Formula; Symmetry; Case; Method; Remark; Work function [eV]; measured
Ti2Sb (titanium antimonide); No. 139; (0 0 1) surface, 7.4 Å thick layer; DFT-PBE; -; 3.56; -
Co; No. 225; (1 1 1) surface, 8.0 Å thick layer; PW91; -; 5.08; Co (fcc, Fm-3m): work function 5 eV
Ti4O5 (titanium oxide); No. 87; (1 0 0) surface, 13.3 Å thick layer; r²SCAN+D3(BJ)-ATM; -; 2.57; -
Au; -; (3 1 1) surface, 11.1 Å thick layer; DFT-PBE; -; 5.10; Au (Fm-3m): work function 5.1 eV (photoelectric)
PbSnS2 (lead tin sulfide); No. 38; free-standing 2D crystal, N = 5 layers; DFT (LDA); doubtful; 3.05; Sn0.5Pb0.5S (alloy, orthorhombic layered (SnS type), Pnma): work function 4.2 eV (film, (100) face, UPS)
C11b MoSi2; -; (1 1 0) surface, 11.4 Å thick layer; DFT (LDA); -; 4.68; MoSi2 (I4/mmm): work function 4.5 eV (approximate mid-value of reported values)
Sb; -; (0001) film, about 15 Å thick, with Bi for the outermost Sb; DFT-PBEsol; -; 3.72; -
KFe2S3 (potassium iron sulfide); No. 63; (1 1 0) surface, 6.7 Å thick layer; DFT-PBEsol; doubtful; 3.86; -
PtZnGa2Al2 intermetallic; No. 160; (0 1 0) surface, 6.3 Å thick layer; PW91; -; 4.48; -
1T-PtSe2; -; free-standing 2D crystal, N = 4 layers; optB88-vdW; doubtful; 4.96; -
HfTi2N2O; No. 107; (1 1 0) surface, 6.5 Å thick layer; revPBE; -; 1.73; -
CdI2-type RhTe2; -; (10-10) surface, 10.2 Å thick layer; DFT-r2SCAN; -; 4.89; -
HfZr2CN2; No. 44; (0 1 0) surface, 6.9 Å thick layer; DFT-PBEsol; -; 2.64; -
Rh; -; (0 0 1) surface, 5.7 Å thick layer; PW91; -; 4.98; Rh (fcc, Fm-3m): work function 4.8 eV (photoelectric)
PtPdSi2 (platinum palladium silicide); No. 31; (0 1 0) surface, 5.5 Å thick layer; DFT-r2SCAN; -; 5.09; -
delta′-NbN; P63/mmc; (10-10) surface, 7.7 Å film; DFT-PBEsol; -; 3.70; NbN (phase not stated): work function 3.92 eV
ordered NbAs0.5P0.5; No. 44; (1 0 0) surface, 8.5 Å thick layer; WC; -; 4.33; -
Ti; -; (0001) slab, thickness t ≈ 14 Å; DFT-PBE; -; 4.39; -
ZnAg3; P63/mmc; (0001) surface, 11.6 Å film; DFT-PBEsol; -; 4.73; -
Si2CGe; No. 160; (11-20) surface, 10.0 Å thick layer; DFT-PBEsol; -; 4.48; -
AgCu2Sn intermetallic; No. 63; (0 0 1) surface, 11.0 Å thick layer; DFT-PBEsol; -; 4.54; -
t-Te; -; (0001) surface, 4.0 Å thick layer; DFT-r2SCAN; -; 4.18; Te (P3121): work function 4.7 eV (polycrystal, preferred literature value)
C40 NbSi2; No. 181; (0001) surface, 8.8 Å thick layer; revPBE; -; 3.86; NbSi2 (P6222): work function 4.2 eV
TiPd2Te4Se2; No. 156; free-standing 2D crystal, 1 ML; PBE+D3(BJ); doubtful; 5.35; -